With HSE06@PBE, we obtain for AlTaO4 (P-4m2) (at 6 GPa) a computed smallest direct gap of 5.110 eV.
Calculations on Mn3FeSi4 (R3) (-1% uniaxial strain along [0001]) with DFT (PBE) yield a volume of 11 Å³/atom.
With DFT-LDA, we obtain for orthorhombic ordered NiGe0.5Si0.5 (Pmc21) an energy of formation of -0.5 eV/atom.
Calculations on hexagonal WTiS2Se2 (P-6m2) with GFN1-xTB (tight binding) yield an elastic constant C44 of 5.53 GPa and a Poisson's ratio (Hill average) of 0.333.
Calculations on TaW6 (Fmmm) (+2% biaxial strain in the (010) plane, other dimensions held) with EAM (force field) yield an energy relative to the unstrained cell of 25.44 meV/atom and a mean in-plane stress, positive in tension of 12.00 GPa.
Calculations on monoclinic Y4O3S3 (P2/m) with DFT (r2SCAN) yield a lattice constant a of 6.583 Å, a lattice constant b of 3.634 Å, a lattice constant c of 7.943 Å, a density of 4.435 g/cm³, a mean distance to the nearest neighbour of 2.411 Å and a β of the conventional cell of 100.0 °.
Calculations on monoclinic CsBiO2 (C2/c) with DFT (r2SCAN) yield a computed band gap of 2.7 eV.
Calculations on tetragonal Cr2ZrCN2 (I4mm) (-1.2% equibiaxial strain in (001)) with DFT (PBEsol) yield a computed band gap of 0.0 eV.
Measurements on SnO2 (P42/mnm) find a volume of 11.92 Å³/atom (diffraction). With DFT (PBE), we obtain for SnO2 (P42/nmc) a volume of 12 Å³/atom.
Calculations on trigonal SrNbSbS6 (P312) (uniaxial strain ε = -3% along [0001]) with DFT-LDA yield a mean transverse strain of 0.663 %.
Calculations on orthorhombic ordered Sn0.25Si0.75O2 (Cmmm) (lattice fixed to that of SnGe3O8) with HSE06@PBE yield a computed smallest direct gap of 3.256 eV.
Measurements on unstrained CdSnP2 (chalcopyrite, I-42d) find a band gap of 1.17 eV (298 K, direct). Calculations on rhombohedral CdSnP2 (R3m) (uniaxial strain ε = -2.4% along [1-100]) with DFT-LDA yield a computed band gap of 0.0 eV.
With DFT (PBE), we obtain for Cs2Se (P63/mmc) (at 0.5 GPa) a change in volume of -3.752 %.
Measurements on WMoS4 (alloy, P63/mmc) find a band gap of 1.4 eV (photoluminescence at ambient conditions). With r2SCAN+rVV10, we obtain for WMoS4 (P-6m2) a computed band gap of 1.0 eV.
With DFT (r2SCAN), we obtain for orthorhombic Cd2HgS3 (Imm2) (-2.25% equibiaxial strain in (001)) a volume of 25 Å³/atom.
With optB88-vdW, we obtain for trigonal HfSSe (P3m1) a computed band gap of 0.8 eV.
Calculations on cubic RuNi2Ga (Fm-3m) with DFT (PBE) yield a volume of 13 Å³/atom.
With MACE-MPA-0 (machine-learned potential), we obtain for tetragonal LaLiOS (P4/nmm) an energy of formation of -2.6 eV/atom.
When unstrained WSe2 (P63/mmc) is measured, the highest zone-centre phonon is 310 cm⁻¹ (resonant Raman scattering). Calculations on 2H-WSe2 (P63/mmc) (+2% equibiaxial strain in (0001)) with r2SCAN+rVV10 (remark: without LO-TO splitting) yield a top optical phonon of 304 cm-1.
With DFT (PBEsol), we obtain for Rb4LiF5 (R-3m) a volume of 19 Å³/atom.
With DFT (PBE), we obtain for monoclinic ordered Ga0.625Al0.375N (Cm) (-1.2% equibiaxial strain in (001)) a mean electron mass of 0.23 m_e.
Calculations on orthorhombic Mn2SeSO8 (Amm2) with PBE+U yield a computed band gap of 2.1 eV.
With DFT (PBEsol), we obtain for orthorhombic TiNb4VN6 (Pmm2) (under 8 GPa) a volume of 10 Å³/atom.
Calculations on Al8Te3Se3S2 (Pm) with DFT-LDA yield a volume of 25 Å³/atom.
With MACE-MPA-0 (machine-learned potential), we obtain for tetragonal MnCuCd2 (P4/mmm) (-2.4% equibiaxial strain in (001)) an energy relative to the unstrained cell of 2.969 meV/atom and a mean in-plane stress, positive in tension of -1.086 GPa.
Calculations on rhombohedral LaYAlGaO6 (R3) (+1.5% equibiaxial strain in (0001)) with DFT (PBE) yield a lattice constant a of 5.538 Å, a lattice constant c of 13.11 Å, a density of 6.014 g/cm³, a mean distance to the nearest neighbour of 2.029 Å, a shortest distance from La to its first shell of neighbours of 2.401 Å and a longest distance from La to its first shell of neighbours of 2.401 Å.
Calculations on spinel CdCr2O4 (Fd-3m) (ferromagnetic configuration) with PBE+U yield a net moment of 0.9 μB/atom.
Calculations on rhombohedral Li2SbNbO6 (R-3) with MACE-MPA-0+D3(BJ) (machine-learned potential) (remark: without LO-TO splitting) yield a top optical phonon of 822 cm-1.
With DFT (r2SCAN), we obtain for monoclinic Ag5CuSn2 (Pm) (+0.8% equibiaxial strain in (001)) a lattice constant a of 5.108 Å, a lattice constant b of 4.764 Å, a lattice constant c of 5.972 Å, a density of 9.600 g/cm³, a mean distance to the nearest neighbour of 2.884 Å and a shortest distance from Ag to its first shell of neighbours of 2.838 Å.
With PET-OMat-S (machine-learned potential), we obtain for hexagonal VMoB4 (P-6m2) a bulk modulus of 279 GPa.
In the lab, MoN (P63mc) shows a volume of 10.01 Å³/atom (diffraction). With DFT (PBE), we obtain for NiAs-type MoN (P63/mmc) a volume of 10 Å³/atom.
With PET-MAD-S 1.6 (machine-learned potential), we obtain for YN (Fm-3m) (on the lattice of ScN) a longitudinal speed of sound in a polycrystal of 9.564 km/s, a transverse speed of sound in a polycrystal of 5.328 km/s and an elastic Debye temperature of 788.8 K.